Computed values

With PBEsol, we obtain for monoclinic MgCdZnO3 in P2/m a shear modulus (Hill average) of 58.81 GPa, a Young's modulus (Hill average) of 157.1 GPa and a Poisson's ratio (Hill average) of 0.336. With r²SCAN, we obtain for hexagonal CrRhAs in P-62m (remark: not the ground state) a volume of 15.0 Å³ per atom. Experiment gives it a volume of 14.58 Å³/atom (diffraction). With MACE-MPA-0 (machine-learned potential), we obtain for tetragonal CrTaC2 in P4/mmm a bulk modulus of 290 GPa. Calculations on a (111) slab of cubic Hf6Al2N in Fm-3m (20.1 Å film) with r²SCAN yield a mean distance to the nearest neighbour of 2.408 Å, a distance between the film's outermost nuclei of 17.70 Å and a shortest distance between two atoms of 2.176 Å. With HSE06, we obtain for cubic Cs2UBr6 in Fm-3m (remark: doubtful: the run may have ended in a false, metastable or unconverged electronic or spin state) a calculated band gap of 2.59 eV. With HSE06, we obtain for Se_Ti in orthorhombic BaTiO3 in Amm2 (1 in 6) (remark: doubtful: the cells may differ in a second way, such as a distortion that only some of them made, so their differences needn't come from the stated change) a calculated widest gap near the Fermi level of 4.346 eV and a calculated gap between filled and empty levels of 4.346 eV. Experimentally, undoped BaTiO3 (tetragonal, P4mm) has a band gap of 3.2 eV. With r²SCAN, we obtain for a (010) slab of monoclinic Hg2InSe in C2/m (10.2 Å film) a calculated smallest direct gap of 0.370 eV. With HSE06, we obtain for Si_As (site 1 of 3) in trigonal B6PAs3Sb2 in P3m1 (1 in 12) a substitution energy of 0.91 eV. With SOGGA, we obtain for monoclinic Co5Al6 in C2/m a density of states within about 0.4 eV of the Fermi level of 0.464 states/eV per atom. Calculations on a (010) slab of orthorhombic MgZn6Ga2 in Immm (11.1 Å film) with r²SCAN yield a work function of 4.34 eV. With r²SCAN, we obtain for a (001) slab of cubic CoAl12 in Im-3 (11.1 Å film) a work function of 4.07 eV. With PBEsol, we obtain for monoclinic Cs2AcBiTe4 in P2/m a hole mass (harmonic mean over directions) of 0.502 m_e, a shear modulus (Hill average) of 13.30 GPa, a Young's modulus (Hill average) of 34.08 GPa, a Poisson's ratio (Hill average) of 0.281, a longitudinal speed of sound in a polycrystal of 2.710 km/s and a transverse speed of sound in a polycrystal of 1.495 km/s. Calculations on a (100) slab of tetragonal CaAg2GaS4 in I-42m (6.8 Å film) with r²SCAN yield a density of states within about 0.2 eV of the Fermi level of 0.549 states/eV per atom. Calculations on monoclinic Pb4Sn2S2TeSe3 in Cm with PBEsol yield a density of 7.519 g/cm³, a mean distance to the nearest neighbour of 2.977 Å, a lattice constant a of 22.18 Å, a lattice constant b of 4.270 Å, a lattice constant c of 7.391 Å and a β of the conventional cell of 109.4 °. With HSE06, we obtain for a (10-10) slab of trigonal Fe2Co2PtNi in P-3m1 (14.0 Å film) a work function of 4.09 eV. Calculations on the (0001) surface of hexagonal TbH3O3 in P63/m (3.5 Å film) with HSE06 yield a net moment of 0.86 μB per atom.